Relaxed structures from a DFT study of N on Se's site in ZnSe (F-43m)

They can include metastable forms, forms that only their symmetry keeps from distorting, and reference structures, such as a clean host or a free molecule. Many lattices were held, and may come from another functional.

A supercell with the defect (1 N, 31 Se and 32 Zn atoms, charge -1), relaxed in r2SCAN:
64
Lattice="0 11.3337 0 -11.3337 0 0 0 0 11.3337" pbc="T T T"
Zn -5.698 0.002 0.004
Zn -2.806 2.83 0.003
Zn -11.331 5.635 0.004
Zn -5.702 5.631 0.02
Zn -8.503 8.528 0.004
Zn -2.8 8.533 0.02
Zn -11.057 0.277 0.279
Zn -8.78 2.553 0.279
N -9.915 1.418 1.414
Se -4.248 1.418 1.415
Se -7.147 4.186 1.393
Se -1.349 4.186 1.437
Se -9.915 7.085 1.415
Se -4.248 7.085 1.414
Se -7.147 9.984 1.437
Se -1.349 9.984 1.394
Zn -8.78 0.277 2.556
Zn -11.056 2.554 2.556
Zn -2.806 0.001 2.832
Zn -5.696 2.83 2.831
Zn -8.504 5.637 2.831
Zn -2.801 5.632 2.814
Zn -11.332 8.528 2.832
Zn -5.702 8.532 2.814
Se -7.147 1.397 4.183
Se -1.349 1.44 4.182
Se -9.936 4.186 4.182
Se -4.247 4.244 4.241
Se -7.089 7.086 4.241
Se -1.407 7.083 4.241
Se -4.25 9.926 4.24
Se -9.893 9.984 4.182
Zn -11.331 0.002 5.637
Zn -5.702 0.018 5.633
Zn -8.504 2.829 5.639
Zn -2.801 2.812 5.633
Zn -11.316 5.631 5.633
Zn -8.521 8.532 5.633
Zn -5.671 5.663 5.665
Zn -2.829 8.504 5.663
Se -9.915 1.418 7.081
Se -4.248 1.417 7.082
Se -7.089 4.244 7.083
Se -1.408 4.244 7.08
Se -9.915 7.085 7.081
Se -4.247 7.086 7.083
Se -7.089 9.926 7.08
Se -1.406 9.927 7.082
Zn -8.503 0.002 8.53
Zn -2.8 0.017 8.535
Zn -11.332 2.83 8.53
Zn -5.702 2.812 8.534
Zn -8.521 5.631 8.534
Zn -2.829 5.661 8.506
Zn -11.315 8.533 8.535
Zn -5.672 8.504 8.506
Se -4.25 4.244 9.922
Se -7.089 7.084 9.922
Se -1.406 7.086 9.923
Se -4.247 9.927 9.924
Se -7.147 1.44 9.98
Se -1.349 1.397 9.98
Se -9.893 4.186 9.98
Se -9.936 9.984 9.98

A supercell with the defect (1 N, 107 Se and 108 Zn atoms, charge -1), relaxed in r2SCAN:
216
Lattice="0 17.0006 0 -17.0006 0 0 0 0 17.0006" pbc="T T T"
Zn -11.371 -0.002 -0.001
Zn -5.653 0.007 0.007
Zn -8.509 2.825 0.008
Zn -2.791 2.836 -0.001
Zn -11.39 5.611 0.019
Zn -0.001 5.629 -0.001
Zn -5.657 5.659 0.003
Zn -14.176 8.491 0.008
Zn -8.511 8.49 0.008
Zn -2.826 8.493 0.004
Zn -16.994 11.347 0.007
Zn -11.341 11.343 0.003
Zn -5.654 11.347 0.007
Zn -14.164 14.209 -0.001
Zn -8.507 14.175 0.004
Zn -2.777 14.223 0.02
Zn -16.719 0.281 0.281
Zn -14.45 2.551 0.283
N -15.585 1.416 1.415
Se -9.93 1.417 1.417
Se -4.233 1.417 1.416
Se -12.825 4.176 1.396
Se -7.082 4.247 1.416
Se -1.341 4.177 1.437
Se -15.584 7.07 1.417
Se -9.94 7.06 1.409
Se -4.226 7.06 1.423
Se -12.754 9.918 1.416
Se -7.082 9.918 1.416
Se -1.413 9.919 1.416
Se -15.584 12.767 1.416
Se -9.94 12.775 1.423
Se -4.226 12.775 1.409
Se -7.082 15.588 1.416
Se -12.823 15.659 1.437
Se -1.342 15.658 1.395
Zn -14.45 0.283 2.55
Zn -16.718 2.551 2.55
Zn -8.509 0.008 2.825
Zn -2.79 0 2.834
Zn -11.374 2.834 2.834
Zn -5.655 2.824 2.824
Zn -14.167 5.626 2.834
Zn -2.778 5.611 2.814
Zn -8.508 5.66 2.829
Zn -16.993 8.491 2.825
Zn -11.341 8.492 2.829
Zn -5.655 8.489 2.825
Zn -14.176 11.345 2.824
Zn -8.511 11.346 2.825
Zn -2.827 11.343 2.83
Zn -11.39 14.222 2.814
Zn -5.657 14.174 2.83
Zn 0 14.209 2.834
Se -12.825 1.396 4.175
Se -7.082 1.416 4.246
Se -1.341 1.438 4.176
Se -15.605 4.176 4.175
Se -9.925 4.243 4.243
Se -4.237 4.242 4.241
Se -12.757 7.075 4.243
Se -7.082 7.079 4.244
Se -1.409 7.072 4.241
Se -15.584 9.918 4.246
Se -9.922 9.918 4.244
Se -4.245 9.917 4.245
Se -12.758 12.763 4.241
Se -7.084 12.756 4.245
Se -1.41 12.761 4.243
Se -9.929 15.592 4.241
Se -4.239 15.591 4.243
Se -15.562 15.659 4.176
Zn -11.39 0.019 5.61
Zn -0.001 -0.001 5.627
Zn -14.167 2.834 5.625
Zn -2.778 2.813 5.61
Zn -16.982 5.611 5.61
Zn -14.187 14.222 5.61
Zn -5.657 0.002 5.659
Zn -8.508 2.828 5.66
Zn -11.339 5.661 5.661
Zn -5.658 5.656 5.656
Zn -14.172 8.492 5.66
Zn -8.502 8.498 5.659
Zn -2.823 8.491 5.657
Zn -16.998 11.343 5.659
Zn -11.344 11.343 5.657
Zn -5.666 11.335 5.661
Zn -8.509 14.178 5.657
Zn -2.829 14.172 5.662
Se -15.584 1.417 7.069
Se -9.94 1.409 7.06
Se -4.225 1.423 7.059
Se -12.757 4.243 7.074
Se -7.082 4.244 7.078
Se -1.408 4.241 7.071
Se -15.592 7.06 7.06
Se -9.919 7.082 7.082
Se -4.246 7.08 7.08
Se -12.756 9.918 7.078
Se -7.084 9.917 7.08
Se -1.411 9.917 7.079
Se -15.577 12.775 7.059
Se -9.921 12.754 7.08
Se -4.249 12.752 7.082
Se -12.759 15.592 7.07
Se -7.083 15.59 7.078
Se -1.41 15.59 7.074
Zn -14.176 0.008 8.49
Zn -8.51 0.008 8.49
Zn -2.826 0.004 8.492
Zn -16.993 2.825 8.49
Zn -11.341 2.828 8.492
Zn -5.654 2.824 8.488
Zn -14.172 5.66 8.492
Zn -8.502 5.658 8.498
Zn -2.823 5.657 8.491
Zn -16.993 8.49 8.49
Zn -11.343 8.498 8.498
Zn -5.665 8.497 8.497
Zn -14.176 11.346 8.488
Zn -8.503 11.336 8.497
Zn -2.827 11.335 8.499
Zn -16.997 14.175 8.492
Zn -11.344 14.178 8.491
Zn -5.666 14.174 8.499
Se -12.754 1.416 9.918
Se -7.082 1.416 9.918
Se -1.413 1.416 9.918
Se -15.584 4.246 9.918
Se -9.922 4.244 9.918
Se -4.245 4.245 9.916
Se -12.757 7.078 9.918
Se -7.084 7.08 9.916
Se -1.411 7.079 9.916
Se -15.584 9.918 9.918
Se -9.92 9.916 9.916
Se -4.248 9.917 9.916
Se -12.756 12.756 9.916
Se -7.084 12.753 9.916
Se -1.412 12.756 9.918
Se -15.584 15.588 9.918
Se -9.921 15.589 9.916
Se -4.245 15.589 9.918
Zn -16.994 0.007 11.347
Zn -11.341 0.003 11.343
Zn -5.654 0.007 11.347
Zn -14.176 2.824 11.345
Zn -8.512 2.824 11.346
Zn -2.827 2.83 11.343
Zn -16.998 5.659 11.343
Zn -11.345 5.655 11.343
Zn -5.666 5.66 11.334
Zn -14.176 8.488 11.346
Zn -8.504 8.497 11.335
Zn -2.827 8.499 11.334
Zn -16.994 11.347 11.347
Zn -11.341 11.335 11.334
Zn -5.665 11.335 11.335
Zn -14.171 14.174 11.343
Zn -8.502 14.174 11.334
Zn -2.824 14.177 11.343
Se -15.584 1.416 12.767
Se -9.941 1.423 12.775
Se -4.226 1.41 12.775
Se -12.759 4.241 12.764
Se -7.084 4.245 12.755
Se -1.41 4.244 12.76
Se -15.578 7.06 12.775
Se -9.921 7.08 12.754
Se -4.249 7.083 12.751
Se -12.756 9.916 12.755
Se -7.084 9.917 12.752
Se -1.412 9.918 12.755
Se -15.591 12.775 12.775
Se -9.918 12.752 12.751
Se -4.247 12.753 12.753
Se -12.757 15.59 12.76
Se -7.082 15.589 12.755
Se -1.409 15.591 12.764
Zn -14.165 -0.001 14.21
Zn -8.507 0.003 14.175
Zn -2.777 0.02 14.224
Zn -11.39 2.813 14.223
Zn -5.658 2.83 14.174
Zn 0 2.835 14.209
Zn -14.187 5.611 14.223
Zn -8.509 5.656 14.178
Zn -2.829 5.662 14.171
Zn -16.997 8.493 14.175
Zn -11.344 8.491 14.178
Zn -5.666 8.499 14.174
Zn -14.171 11.343 14.174
Zn -8.502 11.334 14.174
Zn -2.824 11.343 14.177
Zn -16.98 14.223 14.224
Zn -11.338 14.171 14.171
Zn -5.657 14.177 14.177
Se -7.082 1.416 15.588
Se -9.929 4.241 15.592
Se -4.24 4.244 15.59
Se -12.759 7.071 15.592
Se -7.084 7.079 15.589
Se -1.411 7.075 15.589
Se -15.584 9.918 15.587
Se -9.921 9.916 15.589
Se -4.245 9.918 15.588
Se -12.756 12.76 15.59
Se -7.082 12.756 15.588
Se -1.409 12.764 15.591
Se -9.925 15.59 15.589
Se -4.236 15.591 15.591
Se -12.823 1.437 15.659
Se -1.342 1.396 15.658
Se -15.563 4.177 15.659
Se -15.604 15.658 15.658

A supercell with the defect (1 N, 31 Se and 32 Zn atoms, charge -1), relaxed in HSE06 with r2SCAN's correction to the forces for the k-mesh:
64
Lattice="0 11.401 0 -11.401 0 0 0 0 11.401" pbc="T T T"
Zn -5.732 0.002 0.003
Zn -2.821 2.846 0.003
Zn -11.399 5.669 0.003
Zn -5.735 5.665 0.02
Zn -8.554 8.579 0.003
Zn -2.816 8.584 0.021
Zn -11.119 0.281 0.282
Zn -8.834 2.567 0.284
N -9.974 1.426 1.424
Se -4.274 1.426 1.423
Se -7.19 4.211 1.402
Se -1.358 4.211 1.444
Se -9.974 7.127 1.423
Se -4.274 7.127 1.424
Se -7.19 10.043 1.444
Se -1.358 10.043 1.403
Zn -8.833 0.281 2.569
Zn -11.12 2.568 2.569
Zn -2.822 0.001 2.849
Zn -5.73 2.847 2.848
Zn -8.554 5.67 2.848
Zn -2.816 5.665 2.831
Zn -11.399 8.579 2.849
Zn -5.736 8.584 2.831
Se -7.189 1.406 4.207
Se -1.358 1.447 4.208
Se -9.995 4.211 4.207
Se -9.954 10.043 4.208
Se -4.272 4.269 4.266
Se -7.132 7.129 4.266
Se -1.416 7.125 4.266
Se -4.276 9.985 4.266
Zn -11.399 0.001 5.672
Zn -5.735 0.019 5.666
Zn -8.553 2.847 5.671
Zn -2.816 2.829 5.667
Zn -11.382 5.665 5.666
Zn -5.705 5.695 5.696
Zn -8.572 8.584 5.667
Zn -2.846 8.554 5.697
Se -9.974 1.427 7.123
Se -4.274 1.426 7.124
Se -7.131 4.269 7.126
Se -1.416 4.269 7.122
Se -9.974 7.126 7.124
Se -4.274 7.127 7.124
Se -7.132 9.985 7.122
Se -1.416 9.984 7.126
Zn -8.554 0.002 8.58
Zn -2.817 0.019 8.586
Zn -11.399 2.846 8.58
Zn -5.736 2.829 8.586
Zn -8.571 5.665 8.586
Zn -2.846 5.695 8.556
Zn -11.382 8.584 8.586
Zn -5.705 8.554 8.555
Se -7.19 1.448 10.04
Se -1.357 1.405 10.04
Se -9.953 4.211 10.04
Se -4.275 4.269 9.981
Se -7.131 7.125 9.981
Se -1.416 7.129 9.982
Se -9.995 10.043 10.04
Se -4.272 9.985 9.982

A supercell with the defect (1 N, 31 Se and 32 Zn atoms, charge -1), relaxed in PBEsol with r2SCAN's correction to the forces for the k-mesh:
64
Lattice="0 11.2805 0 -11.2805 0 0 0 0 11.2805" pbc="T T T"
Zn -5.672 0.001 0.004
Zn -2.792 2.816 0.003
Zn -11.279 5.608 0.003
Zn -5.674 5.605 0.022
Zn -8.465 8.488 0.003
Zn -2.788 8.492 0.02
Zn -11.005 0.275 0.276
Zn -8.739 2.541 0.278
N -9.869 1.41 1.409
Se -4.229 1.411 1.408
Se -7.117 4.163 1.383
Se -1.341 4.163 1.433
Se -9.869 7.051 1.408
Se -4.228 7.052 1.409
Se -7.117 9.939 1.433
Se -1.339 9.941 1.381
Zn -8.737 0.275 2.544
Zn -11.005 2.543 2.544
Zn -2.79 0.002 2.818
Zn -5.671 2.816 2.818
Zn -8.463 5.609 2.818
Zn -2.787 5.605 2.802
Zn -11.278 8.49 2.818
Zn -5.675 8.493 2.802
Se -7.117 1.386 4.16
Se -1.339 1.439 4.16
Se -9.894 4.163 4.16
Se -4.227 4.224 4.22
Se -7.057 7.053 4.22
Se -1.399 7.052 4.22
Se -9.841 9.941 4.16
Se -4.229 9.881 4.22
Zn -11.278 0.002 5.611
Zn -5.674 0.019 5.607
Zn -8.463 2.817 5.61
Zn -2.787 2.8 5.608
Zn -11.261 5.606 5.607
Zn -5.646 5.634 5.637
Zn -8.48 8.493 5.608
Zn -2.816 8.464 5.636
Se -9.868 1.412 7.048
Se -4.228 1.412 7.049
Se -7.057 4.224 7.049
Se -1.399 4.224 7.047
Se -9.868 7.052 7.049
Se -4.228 7.052 7.048
Se -7.056 9.881 7.047
Se -1.399 9.881 7.049
Zn -8.465 0.001 8.49
Zn -2.788 0.018 8.495
Zn -11.279 2.816 8.49
Zn -5.676 2.799 8.496
Zn -8.481 5.604 8.496
Zn -2.816 5.634 8.465
Zn -11.262 8.493 8.495
Zn -5.646 8.463 8.465
Se -7.118 1.436 9.937
Se -1.34 1.386 9.936
Se -9.844 4.162 9.937
Se -4.23 4.224 9.877
Se -7.056 7.05 9.877
Se -1.4 7.053 9.876
Se -9.894 9.94 9.936
Se -4.228 9.88 9.877
